Calculated properties

Q: What does DFT-r2SCAN give for a 2D sheet of InAl2P3 in No. 156 (1 layer) (remark: doubtful)?
A: The work function is 5.62 eV.

Q: What does rev-vdW-DF2 give for InGa2AlP2As2 in No. 6?
A: The energy of mixing from Ga3AlP2As2 and In3AlP2As2 in the Pm structure is 20.47 meV/atom.

Task: estimate the DFT-PBEsol result for the (11-20) surface of SnSi3 in P3m1 (4.0 Å film, hydrogen-capped).
Answer: surface energy relative to the bulk and H2 molecules 0.172 J/m²

Task: estimate the PBE+D3(BJ) result for a neutral selenium-on-tellurium antisite defect (site 5 of 5) in ordered Sb2Te2.5Se0.5 in No. 1 (30-atom cell, from the pure elements).
Answer: defect formation energy -0.21 eV

Task: estimate the PBE+U result for a neutral chromium vacancy in LiCrTiO4 in No. 74 (28-atom cell).
Answer: net spin moment of the cell 2 μB and largest spin moment on one atom 2.128 μB

Q: What does DFT-PBE give for the (100) surface of Ti2PtPdSi2 in Pmn21 (3.8 Å film)?
A: The mean distance to the nearest neighbour is 2.506 Å, the distance between the film's outermost nuclei is 2.745 Å and the shortest distance between two atoms is 2.445 Å.

Task: estimate the DFT-PBEsol result for I substituting for Se in Se in Pbam (3.12% I).
Answer: lattice constant a 4.190 Å, lattice constant b 8.294 Å, lattice constant c 2.720 Å, mean distance from the doped site to its 6 nearest neighbours 3.057 Å and change in volume per atom 5.947 %

Task: estimate the DFT-PBEsol result for a neutral nitrogen vacancy (site 2 of 3) in ordered Al0.8Ga0.2N in No. 166 (40-atom cell) (remark: doubtful).
Answer: net spin moment of the cell 0.309 μB and largest spin moment on one atom 0.011 μB

Task: estimate the DFT-PBE result for neutral interstitial fluorine in cubic spinel ZnIn2O4 (28-atom cell) (remark: doubtful).
Answer: calculated widest gap near the Fermi level 1.140 eV

Task: estimate the DFT-r2SCAN result for nitrogen replacing oxygen (6-fold site) in double perovskite Sr2NiWO6 in No. 87 (16.7% N).
Answer: calculated widest gap near the Fermi level 0.344 eV and calculated gap between filled and empty levels 0.000 eV
When undoped Sr2NiWO6 (I4/m) is measured, the band gap is 3.17 eV (powder, diffuse reflectance).

Q: What does DFT-r2SCAN give for the (0001) face of Li3Ga2 in No. 166 (4.6 Å film)?
A: The surface energy is 0.72 J/m².

Q: What does SevenNet-0 (machine-learned potential) give for a neutral As vacancy in In2PAs in P-4m2 (32-atom cell, from the pure elements)?
A: The defect formation energy is 1.60 eV.